Computed values

La7CuBr12 (space group R-3) by r2SCAN+rVV10 => bulk modulus 21 GPa
Na3Ca3AlSb4 (space group P63mc) by r2SCAN+rVV10 => bulk modulus 34 GPa
chalcopyrite ZnSiAs2 (space group I-42d) by r2SCAN+rVV10 => bulk modulus 80 GPa
Hf2Fe3Ir (space group P63/mmc) by r²SCAN => bulk modulus 182 GPa
holmium scandate (space group Pnma) by r2SCAN+rVV10 => bulk modulus 187 GPa
YB2C2 (space group P4/mbm) by r2SCAN+rVV10 => bulk modulus 188 GPa; vs measured: bulk modulus 116 GPa (polycrystal)
Cu8Cd4Sn3TaTe8Se8 (space group Imm2) by r2SCAN+rVV10 => bulk modulus 57 GPa
RbBa2As5 (space group Cmc21) by r2SCAN+rVV10 => bulk modulus 34 GPa